First-principles data

With r2SCAN, we obtain for KGeF₃ (P2₁/m, no. 11) a static dielectric constant of 5.
With PBEsol, we obtain for PdBaAsO₆ (P312, no. 149) an electronic DOS in a window of about ±0.2 eV centered on the Fermi energy of 0.634 states/eV per atom, a G_Hill of 40.99 GPa, an isotropic Young's modulus in the Voigt–Reuss–Hill (VRH) scheme of 108.7 GPa, a C11 of 201.8 GPa, a C12 of 101.9 GPa and a C13 of 60.11 GPa.
Calculations on LaYCd2 (Fm-3m) with PET-OMat-S (machine-learned potential) yield a G_Hill of 17.76 GPa, an isotropic Young's modulus in the Voigt–Reuss–Hill (VRH) scheme of 47.13 GPa, a C11 of 56.65 GPa, a C12 of 39.63 GPa, a C44 of 28.93 GPa and a Voigt-Reuss-Hill Poisson ratio ν_VRH of 0.327.
With r²SCAN-L, we obtain for Zn2PtAg (P4/mmm) a formation enthalpy of -0.3 eV atom⁻¹.
With HSE06, we obtain for Zn₄BeS₄Se (R3m, no. 160) a computed Eg^dir of 3.027 eV.
Calculations on Si₃Ge₂Sn (I-4m2, no. 119) (-1.2% axial strain in the [001] direction) with PBEsol on HSE06 bands with spin–orbit coupling (remark: doubtful) yield a one-third of the trace of the electron mobility tensor at 300 K of 704.8 cm² V⁻¹ s⁻¹, a μe along the stress axis at 300 K of 90.23 cm² V⁻¹ s⁻¹ and a mean electron mobility transverse to the applied stress at 300 K of 1012 cm² V⁻¹ s⁻¹.
Calculations on LiC2Se2 (C2/m) with AM05 yield a computed Eg^dir of 0.924 eV.
With PET-MAD-S 1.6 (machine-learned potential), we obtain for Fr₂AsIBr₄ (I4mm, no. 107) a V/N of 42 Å3/atom.
Calculations on AgAl2O3Br (Cm) (on the lattice of AgAl2O3I) with SevenNet-0 (machine-learned potential) (remark: doubtful: it relaxed to a cell whose proportions differ from the given one's by over 8%; without LO-TO splitting) yield a highest optical phonon frequency at Γ of 841 cm^-1.
Calculations on intermetallic LiNbCu₄ (F-43m, no. 216) with r2SCAN yield a wavenumber of the lowest-lying optical phonon at the Brillouin zone centre (negative if imaginary) of 90.03 cm^-1.
With HSE06, we obtain for potassium indium telluride (KInTe₂) (I4/mcm, no. 140) a computed bandgap energy of 1.7 eV.
Calculations on lanthanum iron silicide (LaFeSi₃) (Fmm2, no. 42) with rev-vdW-DF2+U yield an electronic DOS in a window of about ±0.4 eV centered on the Fermi energy of 0.481 states/eV per atom.
Calculations on lithium copper gallium selenide (LiCuGa₂Se₄) (I-42m, no. 121) (+0.5% axial strain in the [100] direction) with BEEF-vdW yield an energy relative to the unstrained structure of 0.068 meV atom⁻¹ and a longitudinal stress in uniaxial tension (+) or compression (−) of 0.193 GPa.
Calculations on indium gallium antimonide (In₅GaSb₆) (P-4m2, no. 115) with PBEsol (remark: doubtful) yield a κph ∥ c at 300 K of 7.173 W/(m K).
With r²SCAN+D3(BJ), we obtain for Hf2TiSe4Te2 (P3m1) (+2.25% shear strain between [11-20] and [0001]) (remark: without LO-TO splitting) a highest optical phonon frequency at Γ of 286 cm^-1.
Calculations on matlockite-type BaFI (P4/nmm) with PET-MAD-S 1.6 (machine-learned potential) yield an average κL at 300 K of 1.509 W/(m K), a lattice thermal conductivity κ⊥ (normal to c) at 300 K of 1.818 W/(m K), a κph ∥ c at 300 K of 0.890 W/(m K) and a direction-averaged lattice contribution to the thermal conductivity at 300 K with every element isotopically pure of 1.510 W/(m K).
Measurements on CuInS2 (I-42d) find a volume of 21.20 Å³/atom (diffraction). Calculations on chalcopyrite CuInS2 (I-42d) with r2SCAN yield a V/N of 21 Å3/atom.
With PBEsol, we obtain for intermetallic La₂Ag₄ZnIn₃ (Amm2, no. 38) (sheared by +2.25% between the [100] and [010] axes) an energy relative to the unstrained structure of 0.995 meV atom⁻¹ and a shear stress component of 0.638 GPa.
As measured, KNO3 (α, orthorhombic, G0_2, Pnma) has a formation enthalpy of -494.63 kJ/mol, or -1.0253 eV/atom (298 K). With PBEsol, we obtain for phase III potassium nitrate a formation enthalpy of -1.1 eV atom⁻¹.
With PBEsol, we obtain for ordered Sc₀.₅In₀.₂₅Al₀.₂₅N (P2/m, no. 10) a lattice parameter a of 5.346 Å, a b lattice parameter of 3.154 Å, a c-axis lattice parameter of 5.465 Å, a crystal density of 5.505 g/cm^3, an average nearest-neighbor distance of 2.176 Å and an interaxial angle β in the conventional cell of 109.6 deg.
Experimentally, unstrained As2Se3 (phase not stated) has a smallest direct gap of 2.0 eV (single crystal, 300 K, optical absorption). Calculations on As₂Se₃ (arsenic selenide) (C2/m, no. 12) (+1.5% axial strain in the [100] direction) with rVV10 yield a computed Eg^dir of 0.563 eV.
Calculations on GaIn₂PSb₂ (P3m1, no. 156) (at the lattice parameters of In₂GaAsSb₂) with MACE-MPA-0 (machine-learned potential) yield a wavenumber of the lowest-lying optical phonon at the Brillouin zone centre (negative if imaginary) of 24.80 cm^-1.
With r2SCAN, we obtain for manganese tin sulfide (Mn₂SnS₄) (Cmmm, no. 65) (sheared by +0.75% between the [010] and [100] axes) a wavenumber of the lowest-lying optical phonon at the Brillouin zone centre (negative if imaginary) of 74.70 cm^-1.
Calculations on intermetallic Pd₄Au (C2/m, no. 12) with EAM (force field) yield a V/N of 15 Å3/atom.